First-principles data

Q: What does MACE-MPA-0 (machine-learned potential) give for monoclinic Ge3Ni3PdSi [Pm] (ε_[100] = +1.2%, uniaxial)?
A: The atomic volume is 14.0 Å3/atom.

Task: estimate the r²SCAN+D3(BJ) result for trigonal ordered In0.75Ga0.25Te0.5Se0.5 [P3m1] (+0.8% (0001) biaxial strain).
Answer: atomic volume 31.7 Å3/atom

Q: What does PET-OMat-S+D3(BJ) (machine-learned potential) give for trigonal Cd2OS [P3m1] (+3.6% (0001) biaxial strain)?
A: The atomic volume is 21.3 Å3/atom.

Q: What does MACE-MPA-0 (machine-learned potential) give for Sr2SnTiO6 [P4/mmm]?
A: The atomic volume is 13.0 Å3/atom.

Q: What does MACE-MPA-0+D3(BJ) (machine-learned potential) give for rhombohedral Al2CaO6Ti [R32]?
A: The atomic volume is 9.7 Å3/atom.

Q: What does PBE give for tetragonal GeO4Zr [P4/nbm]?
A: The atomic volume is 10.6 Å3/atom.
Measurements on GeO4Zr (I41/a) find a volume of 10.41 Å³/atom (diffraction).

Task: estimate the PBE result for B2 AuY.
Answer: atomic volume 23.4 Å3/atom
In experiments on it, the volume is 22.54 Å³/atom (diffraction).

Q: What does PBEsol give for monoclinic CoGe2Ni3Si2 [Pm] (+1.5% (001) biaxial strain)?
A: The atomic volume is 12.5 Å3/atom.

Q: What does r2SCAN give for orthorhombic ordered NiGe0.25Si0.75 [Amm2] (+1.5% (001) biaxial strain)?
A: The atomic volume is 12.0 Å3/atom.

Q: What does revTPSS give for beta-Ti?
A: The atomic volume is 16.6 Å3/atom.
When it is measured, the volume is 17.68 Å³/atom (298 K, diffraction).

Task: estimate the PBE result for cubic HgNi [Pm-3m].
Answer: atomic volume 15.8 Å3/atom
In experiments on HgNi (P4/mmm), the volume is 13.99 Å³/atom (diffraction).

Q: What does PBEsol give for tetragonal AuGaScY [P-42m]?
A: The atomic volume is 20.6 Å3/atom.

Q: What does MACE-MPA-0 (machine-learned potential) give for Pb3ZrSn2O9 [P-3m1]?
A: The atomic volume is 14.3 Å3/atom.

Q: What does PBEsol give for pyrite-type P2Pt [Pa-3]?
A: The atomic volume is 15.4 Å3/atom.
In experiments on it, the volume is 15.40 Å³/atom (diffraction).

Q: What does optB88-vdW give for TaPtSe4 [P2/m]?
A: The atomic volume is 23.6 Å3/atom.

Task: estimate the PET-OMat-S (machine-learned potential) result for PdIr [R-3m] (+1.2% biaxial strain in the (0001) plane).
Answer: atomic volume 15.1 Å3/atom

Q: What does PBE give for cubic GaGe3 [Fm-3m]?
A: The atomic volume is 19.2 Å3/atom.

Q: What does PET-OMat-S (machine-learned potential) give for trigonal ordered In0.5Ga0.5N [P3m1]?
A: The atomic volume is 13.9 Å3/atom.

Q: What does PBE give for trigonal In6N8SiZn [P3m1]?
A: The atomic volume is 14.5 Å3/atom.

Task: estimate the PBE result for osbornite (NTi).
Answer: atomic volume 9.7 Å3/atom
Measurements on it find a volume of 9.51 Å³/atom (diffraction).

Q: What does LDA give for orthorhombic C4CoSc3 [Immm] (ε_[100] = -3%, uniaxial)?
A: The atomic volume is 10.4 Å3/atom.
In experiments on unstrained C4CoSc3 (Immm), the volume is 11.11 Å³/atom (293 K, diffraction).

Q: What does PBEsol give for orthorhombic CoNiPt2 [Cmmm] (-0.75% (100) biaxial strain) (remark: not the ground state)?
A: The atomic volume is 12.8 Å3/atom.

Q: What does PBEsol give for rock-salt FeO (initial space group R-3m)?
A: The atomic volume is 9.6 Å3/atom.
When it is measured, the volume is 10.12 Å³/atom (298 K, diffraction).

Task: estimate the MACE-MPA-0 (machine-learned potential) result for orthorhombic Ba2Cu3O7Sc [Pmmm] (pressure: 2 GPa).
Answer: atomic volume 13.0 Å3/atom

Q: What does r2SCAN give for orthorhombic ordered Sn0.25Ge0.25Si0.5O2 [Cmmm]?
A: The atomic volume is 9.2 Å3/atom.

Task: estimate the LDA result for orthorhombic ordered W0.25Mo0.75Te2 [Imm2].
Answer: atomic volume 24.5 Å3/atom

Q: What does PBE give for tetragonal CdMnTe2 [P4/mmm] (remark: not the ground state)?
A: The atomic volume is 26.8 Å3/atom.

Q: What does PET-MAD-S 1.6 (machine-learned potential) give for CaF2 [Fm-3m]?
A: The atomic volume is 13.5 Å3/atom.
In experiments on it, the volume is 13.59 Å³/atom (diffraction).

Task: estimate the PBE result for rhombohedral As3Ga2In5P4 [R3m] (+3% (11-20) biaxial strain).
Answer: atomic volume 27.3 Å3/atom

Task: estimate the TPSS result for SnGe2O6 [C2] (-2% biaxial strain in the (010) plane).
Answer: atomic volume 15.3 Å3/atom

Q: What does PBE give for stishovite (SiO2) [P42/mnm]?
A: The atomic volume is 8.0 Å3/atom.
Experimentally, SiO2 (P42/mnm) has a volume of 7.75 Å³/atom (diffraction).

Q: What does PET-OMat-S (machine-learned potential) give for orthorhombic Co2P2ReW [Pmn21]?
A: The atomic volume is 12.1 Å3/atom.